| crystal | symmetry | case | theory | result | observed |
|---|---|---|---|---|---|
| YSc2RhAl3Si2 | Amm2 | neutral Si vacancy, 36-atom cell | HLE17 | density of states within about 0.4 eV of the Fermi level 0.434 states/eV per atom | - |
| palmierite-type strontium orthovanadate | - | Cu-on-vanadium substitution, 1-in-4 replacement | r2SCAN | net spin moment of the cell 2 μB; largest spin moment on one atom 0.730 μB | - |
| ZnMoO4 | C2/m | - | rev-vdW-DF2 | calculated widest gap near the Fermi level 3.618 eV; calculated gap between filled and empty levels 3.618 eV | ZnMoO4 (P2/c): band gap = 3.17 eV (powder, diffuse reflectance) |
| Ti3Ru3Ir2PtSn3 | Imm2 | - | r2SCAN | volume 15.7 Å³/atom | - |